DFT results

TlAuS2 [Cmcm]
functional: r²SCAN
crystallographic density Dx: 6.67 g/cm3
energy relative to competing phases: 50 meV/atom
E_coh: 3.07 eV/atom

rutile-type ZrO2 [P42/mnm]
functional: HSE
theoretical minimum direct band gap: 5.28 eV
crystallographic density Dx: 5.35 g/cm3
observed: ZrO2 (baddeleyite, P21/c): density = 5.89 g/cm³ (specific gravity); ZrO2 (monoclinic, P21/c): smallest direct gap = 5.3 eV (electron energy loss spectroscopy)

MgSiAs2 [Pna21]
functional: r2SCAN+rVV10
volume: 23.3 A^3/atom

monoclinic BaCuGaP2 [P2_1/c]
functional: r²SCAN
crystallographic density Dx: 5.40 g/cm3
energy relative to competing phases: -3 meV/atom
E_coh: 3.86 eV/atom

cubic Ba3Al2Ir2O12 [Pn-3m]
functional: r²SCAN
incompressibility: 171 GPa

orthorhombic LaBiRuO5 [Imm2]
functional: r2SCAN+rVV10
theoretical minimum direct band gap: 0.55 eV

orthorhombic AlTiReO6 [Cmmm]
functional: r2SCAN+U
ΔHf: -2.71 eV/atom

Mo3Al4B2 [C2/m]
functional: r²SCAN
energy relative to competing phases: 197 meV/atom
E_coh: 5.10 eV/atom
electronic density of states at the Fermi level N(EF): 0.52 per eV per atom

trigonal CoCu [P-3m1]
functional: GGA-PBEsol
remark: the magnetic order is undecided
net magnetic moment μ: 0.00 Bohr magnetons per atom

rhombohedral Ca3ZnCoO6 [R-3c], bands: pbesol
functional: GGA-PBEsol
bandwidth W of the frontier d manifold: 3.01 eV
t_max (frontier d bands): 0.109 eV
spread of the on-site energies of the frontier d orbitals: 2.43 eV

zinc-blende Sn0.5Si0.5
functional: r²SCAN
volume: 27.2 A^3/atom

trigonal Li8LuScTi4Te13 [P3m1]
functional: r²SCAN
remark: the magnetic order is undecided
maximum local moment m_max: 1.15 μ_B
saturation magnetic polarisation Js: 0.07 T
magnitude of the spin polarisation of the Fermi-level density of states: 99 %
FM stabilisation energy against the most favourable competing order: 0.0 meV per magnetic atom

Ba3Hf2O7 [I4/mmm]
functional: HSE
theoretical minimum direct band gap: 5.29 eV

trigonal PdHfO4 [P-3m1]
functional: r²SCAN
net magnetic moment μ: 0.00 Bohr magnetons per atom

Sr2ScRuO6 [P21/c]
functional: r²SCAN
net magnetic moment μ: 0.00 Bohr magnetons per atom

orthorhombic FeIrSi [Pnma]
functional: r²SCAN
maximum local moment m_max: 3.03 μ_B
saturation magnetic polarisation Js: 0.86 T
magnitude of the spin polarisation of the Fermi-level density of states: 24 %
FM stabilisation energy against the most favourable competing order: 49 meV per magnetic atom